* tetragonal BaHfCl₆ (P4₂/m): r2SCAN+rVV10 mass density 3.56 g cm⁻³, decomposition energy (negative if stable) 17 meV/atom, cohesive energy per atom 4.60 eV/atom
* rhombohedral YOCl: vdW-DF3-opt2 volume per atom 19 A^3/atom; vs lab value: YOCl (P4/nmm): volume = 16.75 Å³/atom (diffraction)